crystal	symmetry	case	theory	remark	result	experiment
Ti₂SnN	#194	(112̄0) face, film thickness 6.3 Å	DFT-PBEsol	-	work function φ 3.81 eV	-
LiCa₂RuO₆	#14	neutral vacancy on the lithium sublattice (V_{Li}), 40-atom simulation cell, with respect to the elemental phases	DFT-HSE06	doubtful: it includes the strain energy of another functional's geometry	formation enthalpy 5.10 eV	-
Rh₃Ni₄	#139	(101) face, film thickness 7.8 Å	DFT-r2SCAN	-	electronic DOS in a window of about ±0.2 eV centered on the Fermi energy 1.018 states/eV per atom; spin polarization near the Fermi level -49.82 %; largest local spin magnetic moment μ_spin 1.087 μ_B	-
Ba₂ZrS₂Te₂	#139	neutral interstitial tellurium (Teᵢ), 35-atom simulation cell, with respect to the elemental phases	DFT-r2SCAN	-	formation enthalpy 1.56 eV	-
Sc₂S₂Se	#71	-	HLE16	-	calculated largest gap near E_F 1.650 eV; calculated energy separation between the highest filled and lowest empty states 1.650 eV	-
Sb₄Te₃	#166	phosphorus atom occupying an antimony lattice site (P_{Sb}) (site 2 of 4), site fraction 1/32	DFT-HSE06	doubtful: it includes the strain energy of another functional's geometry	substitutional energy 0.91 eV	-
TiCuAl	P-6m2	-	HISS	-	electronic DOS in a window of about ±0.4 eV centered on the Fermi energy 0.482 states/eV per atom	-
Cd₄HgS₃Te₂	#8	(010) face, film thickness 4.3 Å	DFT-r2SCAN	-	ionization energy 5.85 eV	-
Sn₃S₄Se₂	#12	atomically thin sheet, 1 ML	r²SCAN+D3(BJ)	-	cleaving energy 0.28 J m⁻²	-
H₂P₂ZrO₆	-	atomically thin sheet	DFT-r2SCAN	-	ionization energy 6.92 eV	-
Hf3SnSSe7	P3m1	-	HSE06+D3(BJ)	-	calculated largest gap near E_F 1.121 eV; calculated energy separation between the highest filled and lowest empty states 1.121 eV	-
Zr2MoRh	Fm-3m	neutral Mo-on-Zr antisite, 32-atom cell, from the pure elements	MACE-MPA-0 (machine-learned potential)	-	formation enthalpy 1.13 eV	-
Pd₃Au	#139	(100) face, film thickness 7.9 Å	v2-sregTM	-	electronic DOS in a window of about ±0.2 eV centered on the Fermi energy 1.617 states/eV per atom	-
rhombohedral TeO$_3$	R-3c	substitutional Au impurity at the Te site, 25% Au	PBEsol+D3(BJ)	-	total magnetic moment per cell 1 μ_B; largest local spin magnetic moment μ_spin 0.094 μ_B	-
MgZrGa6	P4/mmm	neutral Ga-on-Mg antisite, 32-atom cell	r²SCAN+rVV10	-	electronic DOS in a window of about ±0.4 eV centered on the Fermi energy 0.341 states/eV per atom	-
NiCu₄Al₂	#160	(112̄0) face, film thickness 6.6 Å	DFT-HSE06	-	calculated E_g 0.00 eV	-
LuTaN2O	Pmc21	neutral N vacancy (site 1 of 3), 40-atom cell, from the pure elements	DFT-r2SCAN	-	formation enthalpy 3.74 eV	-
AgAlS₂	#156	bismuth atom occupying a sulfur lattice site (Bi_{S}) (4-fold site), 12.5% Bi-doped	PBE0	-	calculated largest gap near E_F 0.311 eV; calculated energy separation between the highest filled and lowest empty states 0.000 eV	AgAlS2 (I-42d): band gap 3.19 eV (the energy of the direct band-edge exciton, at 300 K, by thermoreflectance spectroscopy, on a single crystal)
MgCo₂B₂	#139	indium atom occupying a magnesium lattice site (In_{Mg}), site fraction 1/5	GAM	-	substitutional energy 0.05 eV	-
LuVO₃	#62	(001) face, film thickness 10.3 Å	CHGNet 0.3.0 (machine-learned potential)	-	surface formation energy 1.02 J m⁻²	-
CaMg5Pt6	Cmmm	(010) surface, 6.4 Å film	DFT-PBEsol	-	work function φ 4.24 eV	-
CoGaGe	-	slab model of the (110) surface, slab thickness of about 10 Å, surface indexed in the ordered cell	DFT (LDA)	-	electronic DOS in a window of about ±0.2 eV centered on the Fermi energy 0.679 states/eV per atom	-
Ge₃AsP₂	#12	indium atom occupying a germanium lattice site (In_{Ge}) (next to 1 Ge and 3 P), site fraction 1/18	SCAN+rVV10	doubtful: it includes the strain energy of another functional's geometry	substitutional energy 0.30 eV	-
Co₂ZrSi₂	#139	cadmium atom occupying a zirconium lattice site (Cd_{Zr}), site fraction 1/5	r²SCAN+SOC	-	electronic DOS in a window of about ±0.4 eV centered on the Fermi energy 0.480 states/eV per atom	-